compound	symmetry	system	theory	remark	result	measured
CdZnBa₂	#225	-	MS1	-	formation enthalpy -0.23 eV atom⁻¹	-
CaSr₂BaTe₄	#10	(100)-plane biaxial strain: +1%	r2SCAN	without LO-TO splitting	highest Γ-point phonon frequency 164 cm⁻¹	-
Fe3CoMn2	P4/mmm	at 2.5 GPa	PBEsol	doubtful; without LO-TO splitting	highest Γ-point phonon frequency 284 cm⁻¹	-
HgSnS₂	#160	-	PBEsol	-	transverse acoustic velocity vT in polycrystalline form 1.431 km/s; elastic Debye temperature θD 163.2 K	-
Zn₃MgSe₄	#25	-	TM	-	mh* (harmonic average over directions) 0.324 m0	-
SnCdCu₂S₂Se₂	#42	-	PET-OMat-S (machine-learned potential)	-	lowest optical phonon frequency at Γ (imaginary shown as negative) 49.79 cm⁻¹	-
V₂O	#164	-	PBEsol	-	lowest optical phonon frequency at Γ (imaginary shown as negative) 98.53 cm⁻¹	-
AgH₃NI	#11	-	r2SCAN	-	average high-frequency dielectric constant 3.784; mean long-wavelength refractive index 1.945	-
Sr2ZnAsSb	P21/m	-	PBEsol	-	bulk elastic modulus 34 GPa	-
CdPt₃	#221	-	HSE06	-	formation enthalpy -0.27 eV atom⁻¹	-
VZn₂O₄	#12	-	PBEsol	without LO-TO splitting	highest Γ-point phonon frequency 713 cm⁻¹	-
V₃Ti₃C₄Si₂	#156	fixed Ti₃Ta₃C₄Si₂ cell	r2SCAN	-	calculated band-gap energy 0.00 eV	-
hexagonal InGaO3	P63/mmc	+2.25% shear strain between [0001] and [11-20]	PBEsol	-	strain energy per atom 1.692 meV atom⁻¹; shear stress 2.087 GPa	-
Al₃PtWTi	#38	-3% uniaxial deformation along [010]	PET-MAD-S 1.6 (machine-learned potential)	-	lowest optical phonon frequency at Γ (imaginary shown as negative) 102.9 cm⁻¹	-
MgTiRuIr	F-43m	-	PBEsol	-	C44 94.19 GPa; ν (Hill average) 0.303; polycrystalline P-wave velocity 5.501 km/s; transverse acoustic velocity vT in polycrystalline form 2.922 km/s; elastic Debye temperature θD 400.4 K	-
Al₃AsSb₂	#156	-	PET-OMAD-S (machine-learned potential)	-	GH 29.60 GPa; isotropic Young's modulus in the Voigt–Reuss–Hill (VRH) scheme 75.14 GPa; C11 98.40 GPa; C12 33.60 GPa; C13 29.07 GPa; C33 107.9 GPa	-
YLa₂Mg	#99	-	PBEsol	-	lattice constant a 3.665 angstrom; length of lattice vector c 9.141 angstrom; crystallographic density Dx 5.289 g/cc; average nearest-neighbour interatomic distance 3.378 angstrom	-
CsRbCaBr4	I4mm	-	r2SCAN	-	formation enthalpy -2.27 eV atom⁻¹	-
pyrochlore V₂Lu₂O₇	-	under an applied pressure of 12 GPa	LDA+U	-	net magnetic moment μ 0.18 μ_B/atom	V2Lu2O7 (Fd-3m): net moment = 0.176 μB/atom (at 5 K, by magnetisation measurements, on a polycrystal)
Ta₃Ti	#71	under an applied pressure of 8 GPa	rVV10	-	cell volume per atom 17.6 Å^3/atom	-
Pb2SeS	C2/m	-	HSE06	-	formation enthalpy -0.58 eV atom⁻¹	-
orthorhombic calcium fluoride	-	-	PBEsol	-	bulk elastic modulus 80 GPa	bulk modulus = 74.5 GPa (PbCl2 type)
LaYSi₂	#26	-	LDA (VWN)	-	calculated band-gap energy 0.00 eV	-
ZnBeGe₂N₄	#82	-	PET-OMat-S (machine-learned potential)	-	formation enthalpy -0.43 eV atom⁻¹	-
Ir₃Co₂Ti₃	#189	uniaxially strained by -3.6% along [0001], zero transverse strain	optB88-vdW	-	electronic density of states near the Fermi level (within about 0.2 eV) 0.944 states/eV per atom	-
zirconium silicate	#141	(110)-plane biaxial strain: +3%	r2SCAN	-	strain energy per atom 19.45 meV atom⁻¹; mean in-plane normal stress in the tension-positive convention 9.296 GPa	-
RaCd2Sb2	P-3m1	-	PBEsol	-	formation enthalpy -0.48 eV atom⁻¹	-
NbScCaBaO₆	#216	-	r2SCAN	doubtful: the cell and its end members may not have kept one structure	enthalpy of mixing ΔH_mix from the Fm-3m end members Ba₂ScNbO₆ and Ca₂ScNbO₆ 11.93 meV atom⁻¹	-
ScMnRhPt	F-43m	-	HISS	-	lowest optical phonon frequency at Γ (imaginary shown as negative) 149.3 cm⁻¹	-
AuRhWV	#47	-	r2SCAN	-	formation enthalpy -0.01 eV atom⁻¹	-
Al₂OsTi	#216	-	BEEF-vdW	-	formation enthalpy -0.52 eV atom⁻¹	-
GaAgMgTe₃	#8	-	HSE03	-	lowest optical phonon frequency at Γ (imaginary shown as negative) 34.85 cm⁻¹	-